Computed values

We ran DFT-PBEsol on MoPbSr₂O₆ (space group No. 225) (cell parameters taken from Sr₂CaMoO₆) and found that its calculated band gap is 0.00 eV.
When defect chalcopyrite CdAl2S4 (space group I-4) (at 2 GPa) is calculated with DFT-PBEsol, the lattice constant a is 5.438 Å, the lattice constant c is 10.01 Å, the density is 3.305 g/cm³, the mean distance to the nearest neighbour is 2.286 Å, the shortest distance from S to its first shell of neighbours is 2.250 Å and the longest distance from S to its first shell of neighbours is 2.501 Å. In the lab, CdAl2S4 (I-4) at ambient pressure shows a = 5.552, c = 10.103 Å (diffraction). In the lab, CdAl2S4 (tetragonal, I-4) at ambient pressure shows a density of 3.04 g/cm³ (experimental).
We ran Tersoff (force field) on alpha-quartz SiO2 (space group P3121) (-1.2% biaxial strain in the (0001) plane) and found that its energy relative to the unstrained cell is 1.360 meV/atom and its mean in-plane stress, positive in tension is -1.314 GPa.
We ran DFT-PBE on Ba₂SnO₄ (barium orthostannate) (space group No. 139) (cell parameters taken from Ba₂PbO₄) and found that its calculated smallest direct gap is 2.324 eV.
When GaScCu₂O₄ (space group No. 164) is calculated with DFT-PBE, the bulk modulus is 138 GPa.
We ran PBE+D3(BJ) on BiSb3Se2Te4 (space group R3m) and found that its volume is 30.1 Å³ per atom.
We ran PET-OMat-S (machine-learned potential) on NiRuGe₂ (space group No. 4) (under biaxial strain of -2.4% in the (010) plane) and found that its volume is 13.6 Å³ per atom.
We ran DFT-r2SCAN on NiAs (nickel arsenide) (space group No. 216) (remark: doubtful: it includes the strain energy of another functional's geometry) and found that its formation energy is 0.02 eV per atom. Experiment gives NiAs (hexagonal, P63/mmc) a formation enthalpy of -72 kJ/mol (298 K).